First-principles data

Task: estimate the DFT-PBEsol result for body-centered cubic Na.
Answer: density of states within about 0.4 eV of the Fermi level 0.459 states/eV per atom, elastic constant C11 7.94 GPa, elastic constant C12 7.83 GPa and elastic constant C44 7.24 GPa
As measured, it has a C11 of 7.39 GPa (bcc, single crystal), a C12 of 6.24 GPa (300 K) and a C44 of 4.3 GPa.

Q: What does vdW-DF-cx give for an In dopant on a Ge site in YPt₂Ge (Pnma) (1 in 8)?
A: The density of states within about 0.4 eV of the Fermi level is 0.351 states/eV per atom.

Q: What does optB88-vdW give for Cd₂TaNbO₇ (Cm) (remark: doubtful: it includes the strain energy of another functional's geometry)?
A: The energy of mixing from Cd2Nb2O7 and Cd2Ta2O7 in the C2/m structure is -0.758 meV/atom.

Task: estimate the r²SCAN+SOC result for a Sr dopant on a Ba site in BaPdAuGe₂ (Cmme) (1 in 6) (remark: doubtful: it includes the strain energy of another functional's geometry).
Answer: substitution energy -0.1 eV